DFT results

With DFT (LDA), we obtain for phosphorus at the sulfur position (site 2 of 3) in TiS₃ [P2₁/m] (1 in every 24 substituted) (remark: doubtful: it includes the strain energy of another functional's geometry) an energy of substitution of 2.12 eV.
With DFT-PBEsol, we obtain for a neutral Sb vacancy (next to 3 Al and 1 In) in In4Al2P3Sb3 [P3m1] (36-atom cell) (remark: doubtful: the moment doesn't fit the electron count, so bands are partly filled on this k-mesh) a cell spin magnetic moment of 0.555 Bohr magnetons and a maximum spin magnetic moment on a single atom of 0.037 Bohr magnetons.
Calculations on a (111) slab of cubic Ag₂O (film thickness 13.6 Å) with DFT (r2SCAN) (remark: doubtful: it includes the strain energy of another functional's geometry) yield a surface energy of 0.64 J m-2.
Calculations on a 2D form of MgCdI₄ [C2/m] (1-layer-thick film) with r2SCAN+D4 yield an electron affinity (EA) of 3.84 eV.
Calculations on a neutral arsenic monovacancy (next to 1 B) in AlBAs₂ [R3m] (28-atom supercell, referenced to the pure elements) with PET-OMat-S (machine-learned potential) yield a ΔEf of 1.52 eV.
With DFT-PBEsol, we obtain for neutral antimony on the arsenic site (site 2 of 4) in Ga₅As₄Sb [Cm] (30-atom supercell, referenced to the pure elements) a ΔEf of 0.45 eV.
In experiments on undoped KAg2PS4 (I-42m), the band gap is 2.92 eV (powder, optical absorption edge). With DFT-PBEsol, we obtain for magnesium at the silver position in KAg₂PS₄ [I4̄2m] (25% Mg doping) a theoretical largest energy gap near the Fermi level of 1.183 eV and a theoretical occupied-unoccupied gap of 0.000 eV.
Calculations on the (110) surface of ThPdSn [F-43m] (14.2 Å film) with hybrid DFT (HSE06) yield a theoretical band gap of 0.34 eV.